Calculated properties

trigonal Hf2TiPt9 in P-3m1, trigonal; r2SCAN; volume 15.8 Å³ per atom
monoclinic Cd3HgS3Se in Pm, monoclinic; SevenNet-l3i5 (machine-learned potential); volume 27.4 Å³ per atom
NiAg3 in Pmmm; HSE06; volume 15.8 Å³ per atom
CuO in F-43m; r2SCAN; volume 11.1 Å³ per atom [experiment: CuO (C2/c): volume = 10.11 Å³/atom (diffraction)]
Pb4CGe3 in P-4m2, +3% biaxial strain in the (001) plane; vdW-DF3-opt2; volume 29.1 Å³ per atom
monoclinic HgMgZnS3 in Cm, monoclinic; r²SCAN+D4; volume 22.4 Å³ per atom
trigonal ZrTiSnSe6 in P3m1, trigonal; rVV10; volume 25.3 Å³ per atom
Mg2SnGeO6 in R3; optPBE-vdW; volume 10.9 Å³ per atom
tetragonal Cs2GeCl5I in I4mm, tetragonal; BEEF-vdW; volume 36.0 Å³ per atom
orthorhombic Cu2SiS2Te in Imm2, orthorhombic, at 4 GPa; r2SCAN; volume 19.2 Å³ per atom
rhombohedral potassium niobate in R3m, rhombohedral, -1% biaxial strain in the (11-20) plane; PET-OMat-S (machine-learned potential); volume 13.5 Å³ per atom [experiment: unstrained KNbO3 (P4mm): volume = 12.98 Å³/atom (diffraction)]
LaNb2Al4 in I4/mmm; OFR2; volume 19.0 Å³ per atom
trigonal Pb5SnS5Te in P3m1, trigonal; rVV10; volume 29.2 Å³ per atom
hexagonal tungsten mononitride in P6_3mc, hexagonal; HSE06; volume 10.0 Å³ per atom [experiment: WN (P-6m2): volume = 10.23 Å³/atom (diffraction)]
K3LuBr6 in R3; PBEsol; volume 36.5 Å³ per atom
rhombohedral Hf2NbMo3 in R-3m, rhombohedral; LAK; volume 19.1 Å³ per atom
CaOs2Al3 in P4/mmm; r2SCAN; volume 16.6 Å³ per atom
Pt3HgO6 in Cmmm; r2SCAN; volume 11.9 Å³ per atom
monoclinic MgCd2ZnTe4 in Cm, monoclinic; PBEsol; volume 32.3 Å³ per atom
orthorhombic Ba4BiSbO8 in Cmmm, orthorhombic; SevenNet-0+D3(BJ) (machine-learned potential); volume 18.0 Å³ per atom
tetragonal CsLiZnTe2 in I-4m2, tetragonal; PBEsol; volume 30.1 Å³ per atom
Ru2PtNi in Cmmm, +1.6% biaxial strain in the (100) plane; AM05; volume 13.3 Å³ per atom
CaZn3Al4 in P4/mmm; PET-MAD-S 1.6 (machine-learned potential); volume 18.4 Å³ per atom
tetragonal Cu2CdGeTe4 in I-42m, tetragonal, -1.6% uniaxial strain along [001]; r²SCAN+D3(BJ)-ATM; volume 28.1 Å³ per atom